DFT results

| compound | symmetry | system | theory | remark | result | experiment |
|---|---|---|---|---|---|---|
| Hg2SeS | C2/m, No. 12 | on the lattice of Pb2SeS | HSE06 | - | theoretical band gap 0.49 eV | - |
| SnGeSi4 | P3m1, No. 156 | -0.8% uniaxial strain along [0001] | r2SCAN | without LO-TO splitting | highest-frequency Γ mode without LO–TO splitting 497 cm⁻¹ | - |
| Cs2Ac2Se3S | Pm, No. 6 | - | PBEsol | - | formation enthalpy -1.81 eV/atom | - |
| Cd5S3SeTe | Imm2, No. 44 | - | PBEsol | - | Debye temperature (elastic) 193.6 K | - |
| Ti3SnO8 | C222, No. 21 | - | PET-OMAD-S (machine-learned potential) | - | polycrystalline transverse sound velocity 3.176 km s⁻¹; Debye temperature (elastic) 466.3 K | - |
| W2TiMoTe8 | P-6m2, No. 187 | +1.5% uniaxial strain along [11-20] | rVV10 | without LO-TO splitting | highest-frequency Γ mode without LO–TO splitting 266 cm⁻¹ | - |
| SrAuSi3 | I4mm, No. 107 | - | SOGGA | - | atomic volume 18.8 Å³ per atom | - |
| HfMoN2 | Pmma, No. 51 | - | PBEsol | - | density of electronic states g(E) within roughly 0.2 eV on either side of the Fermi level 0.307 states/eV per atom; arithmetic mean of the Voigt and Reuss shear moduli 182.7 GPa; VRH Young's modulus 460.0 GPa; Poisson's ratio from the Hill-averaged bulk and shear moduli 0.259; longitudinal sound velocity vl (polycrystalline) 6.871 km s⁻¹; polycrystalline transverse sound velocity 3.919 km s⁻¹ | - |
| MoNi4 | I4/m, No. 87 | +3% biaxial strain in the (001) plane | LDA | - | theoretical band gap 0.00 eV | unstrained MoNi4 (I4/m): band gap = 0 eV (metallic, no gap) |
| HgRhNiIn | F-43m, No. 216 | on the lattice of MgRhNiIn | HSE06 | - | density of electronic states g(E) within roughly 0.2 eV on either side of the Fermi level 0.259 states/eV per atom; spin polarization around the Fermi energy 30.70 %; largest atomic spin magnetic moment 0.354 μB | - |
| Hf2TaSe4Te2 | P3m1, No. 156 | - | LDA | doubtful: it includes the strain energy of another functional's geometry | formation enthalpy -0.95 eV/atom | - |
| Zn3HgTe4 | R3m, No. 160 | - | PBEsol | - | formation enthalpy -0.32 eV/atom | - |